Calculations on Sr$_2$Pd$_3$CuBi$_4$ (#115) (-1.6% uniaxial strain along [100]) with PBEsol (remark: doubtful) yield an E$_{strained}$ − E$_{unstrained}$ of 0.174 meV per atom.

With r2SCAN, we obtain for Ru$_3$Ni$_2$Cu (#99) (-2.25% biaxial strain in the (001) plane) a density of states within about 0.2 eV of the Fermi energy of 1.162 states/eV per atom, an E$_{strained}$ − E$_{unstrained}$ of 11.54 meV per atom and a half-trace of the in-plane stress tensor (compression negative) of -7.069 GPa.

Calculations on Zr$_2$Zn$_3$Al$_3$ (#47) (-1.5% biaxial strain in the (100) plane) with r2SCAN yield a first-shell Zn bond distance (max.) of 2.865 Å and a strain component in the direction normal to (100) of 0.876 %.

Calculations on Pb3SeTe2 (P-3m1) with SCAN yield a mean atomic volume of 32.5 Å3/atom.

With PBEsol, we obtain for SiO$_2$ (#1) (+1% uniaxial strain along [100]) (remark: doubtful: it relaxed to a cell whose proportions differ from the given one's by over 8%) a direction-averaged hole mass m$_h$ (harmonic mean) of 4.592 mₑ, an E$_{strained}$ − E$_{unstrained}$ of 0.534 meV per atom and a uniaxial stress (tension positive) of 1.058 GPa.

Calculations on CaLa$_2$MnO$_6$ (#148) with DD-RSH-CAM yield a maximum local spin moment of 2.962 Bohr magnetons.

With PBEsol, we obtain for Pd$_3$Sn (#194) a mean atomic volume of 15.7 Å3/atom. In the lab, Pd3Sn (Pm-3m) shows a volume of 15.61 Å³/atom (diffraction).

Calculations on TaSe2 (R-3m) (+0.8% uniaxial strain along [1-100]) with r2SCAN+D3(BJ) yield a c lattice constant of 19.19 Å, a crystallographic density D$_x$ of 8.324 g cm⁻³, an average nearest-neighbour interatomic distance of 2.592 Å, a minimum first-shell distance around Ta of 2.592 Å, a first-shell Ta bond distance (max.) of 2.596 Å and a mean transverse strain ε$_{trans}$ of -0.133 %. When unstrained TaSe2 (3R, R-3m) is measured, a = 3.428, c = 19.1 Å (phase reported at Ta excess x 0.03-0.25). When unstrained TaSe2 (CdCl2 type, R-3m) is measured, the density is 8.593 g/cm³ (powder, X-ray density).

With r2SCAN, we obtain for Pt$_4$RhCu$_5$ (#12) a computed band gap E$_g$ of 0.00 eV.

With HSE06, we obtain for CoTeMoO$_6$ (#18) (remark: not the ground state) a computed band gap E$_g$ of 3.31 eV.

Calculations on SrLa2ZrO6 (R-3) with r2SCAN yield a direction-averaged hole mass m$_h$ (harmonic mean) of 1.753 mₑ.

Calculations on C$_{20}$H$_{12}$N$_4$S$_4$ (#15) (at 1 GPa) with HSE06+D3(BJ) yield a computed minimum direct energy gap of 1.815 eV.

Calculations on GeTe2 (P41212) with r2SCAN yield a conduction-band effective mass of 0.52 mₑ.

With optB88-vdW, we obtain for Sb$_3$S$_4$ (#166) a density of states within about 0.2 eV of the Fermi energy of 0.393 states/eV per atom.

Calculations on Mg2ZnSe2Te (I-4m2) with SevenNet-0 (machine-learned potential) (remark: without LO-TO splitting) yield a maximum zone-center phonon frequency (no LO-TO splitting) of 285 cm⁻¹.

Calculations on MnNi2Li (Fm-3m) with r2SCAN yield a mean atomic volume of 11.5 Å3/atom.

With rSCAN, we obtain for SrNiO$_3$ (#186) (-2.25% biaxial strain in the (11-20) plane) a computed band gap E$_g$ of 1.46 eV.

Calculations on CoPt$_2$ (#71) (spins parallel) with PBEsol yield a net magnetic moment μ of 0.86 μB/atom.

Calculations on Ag$_8$Bi$_2$Sb (#12) (on the lattice of Ag8Sn2Sb) with vdW-DF-C09 yield a density of states within about 0.4 eV of the Fermi energy of 0.288 states/eV per atom.

With rMS-RPBEl, we obtain for Sr2TeSe2 (I4/mmm) (at 2 GPa) a computed band gap E$_g$ of 1.07 eV.

Calculations on Sr$_4$ZnCdSn$_4$O$_2$S$_{12}$ (#81) (on the lattice of Sr4ZnCdGe4O2S12) with r2SCAN+rVV10 (remark: doubtful) yield a direction-averaged hole mass m$_h$ (harmonic mean) of 0.608 mₑ.

Calculations on ordered Sn$_{3.5}$Si$_{0.5}$Pb$_3$ (#160) with LAK yield a density of states within about 0.4 eV of the Fermi energy of 0.170 states/eV per atom.

Calculations on C$_4$H$_{10}$S (#1) with HSE06+D3(BJ) yield a computed band gap E$_g$ of 5.31 eV.

With B1WC, we obtain for TlGeBiI6 (P312) a computed band gap E$_g$ of 2.56 eV.

Calculations on TaNiAgAl (#216) with PBEsol yield a density of states within about 0.2 eV of the Fermi energy of 0.601 states/eV per atom and an average Fermi velocity of 3.025 10⁵ m/s.

Calculations on PdPt$_3$In$_4$ (#229) (-0.75% uniaxial strain along [110]) with CHGNet 0.3.0 (machine-learned potential) yield an E$_{strained}$ − E$_{unstrained}$ of -0.017 meV per atom and a uniaxial stress (tension positive) of 0.157 GPa.

With PBEsol, we obtain for W$_2$Mo$_2$CrC$_5$ (#38) (-4.5% biaxial strain in the (001) plane, other dimensions held) a density of states within about 0.2 eV of the Fermi energy of 0.191 states/eV per atom, an E$_{strained}$ − E$_{unstrained}$ of 136.6 meV per atom and a half-trace of the in-plane stress tensor (compression negative) of -54.52 GPa.

With optB86b-vdW, we obtain for BaSr$_3$Zr$_4$O$_{12}$ (#38) (remark: doubtful: it includes the strain energy of another functional's geometry) a ΔE$_f$ of -3.57 eV atom⁻¹.

Calculations on Sn$_3$Si$_6$C (#44) with TASK yield a computed band gap E$_g$ of 0.00 eV.

Calculations on KTlZn2As2 (P-3m1) (on the lattice of KTlZn2P2) with r2SCAN-L yield a direction-averaged hole mass m$_h$ (harmonic mean) of 0.168 mₑ.

Calculations on TaCo2Al (Fm-3m) (+1% biaxial strain in the (110) plane) with MACE-MPA-0 (machine-learned potential) yield an E$_{strained}$ − E$_{unstrained}$ of 2.914 meV per atom and a half-trace of the in-plane stress tensor (compression negative) of 3.523 GPa.

With PBEsol, we obtain for K$_3$AsP$_2$ (#15) a conduction-band effective mass of 1.39 mₑ.